CrTaO4 in I41md, tetragonal, (110) surface plane, 4.6 Å thin film; r2SCAN+rVV10; ionization potential 6.55 eV
alpha-Sn in Fd-3m, (110) surface, 9.4 Å film, hydrogen-capped; PBE; ionization potential 4.59 eV
ZrSiC2 in P63mc, hexagonal, (10-10) surface plane, 8.5 Å thin film; PBEsol; ionization potential 3.17 eV
CdCl2 in P-4m2, sheet, 3 layers; PBE+D3; ionization potential 7.82 eV
Ge2STe in Cm, (010) surface, 11.9 Å film; PBEsol; ionization potential 4.80 eV
Zn5S4Se in R3m, (11-20) surface, 7.8 Å film; PBE; ionization potential 5.99 eV
wurtzite CdS in P63mc, hexagonal, (10-10) surface plane, 3.6 Å thin film; PBE; ionization potential 5.68 eV; vs measured: CdS (P63mc): ionisation energy 7.26 eV (photoemission)
ZrPtS2Se2 in Pm, sheet, 2 layers; rev-vdW-DF2 (remark: doubtful); ionization potential 6.03 eV
beta-Si3N4, (0001) surface plane, 7.3 Å thin film; PW91; ionization potential 5.83 eV
FeAsS in P21/c, (010) surface, 14.0 Å film; PBEsol (remark: doubtful); ionization potential 4.76 eV
Al3P2As in Imm2, orthorhombic, (100) surface plane, 7.8 Å thin film; PBE+D3(BJ); ionization potential 5.63 eV
CsGaS2-mC16, (001) surface plane, 11.0 Å thin film; rSCAN; ionization potential 5.53 eV
Mg2CdO3 in P-3m1, trigonal, (10-10) surface plane, 10.6 Å thin film; HSEsol; ionization potential 4.22 eV
HgGeSe2 in Pmn21, orthorhombic, (100) surface plane, 9.8 Å thin film; PBEsol; ionization potential 5.25 eV
rutile SnO2, (100) surface plane, 7.2 Å thin film; PBE; ionization potential 7.96 eV; vs measured: SnO2 (rutile, P42/mnm): ionisation energy 8.5 eV
InAs, (110)-oriented film, about 11 Å thick, with antimony in place of the outermost arsenic; r2SCAN; ionization potential 4.66 eV